Calculated properties

[r2SCAN meta-GGA] Au5Sn (R32): bulk modulus K = 130 GPa
[r2SCAN meta-GGA] CdAl2S4 (Cmcm): bulk modulus K = 33 GPa [experimental value: CdAl2S4 (I-4): bulk modulus 41.2 GPa (powder, 300 K, synchrotron X-ray diffraction in a diamond anvil cell)]
[r2SCAN+rVV10] Ga3GeTe2 (R3m): bulk modulus K = 34 GPa
[r2SCAN+rVV10] HfGeSi (Fdd2): bulk modulus K = 136 GPa
[r2SCAN meta-GGA] KBaBi (F-43m): bulk modulus K = 19 GPa
[r2SCAN+rVV10] monoclinic Li3Nd2(BO3)3 (P21/c): bulk modulus K = 114 GPa
[r2SCAN+rVV10] rhombohedral LiMg3PtAg3 (R-3m): bulk modulus K = 82 GPa
[r2SCAN meta-GGA] hexagonal Ga2AlP3 (P63mc): bulk modulus K = 88 GPa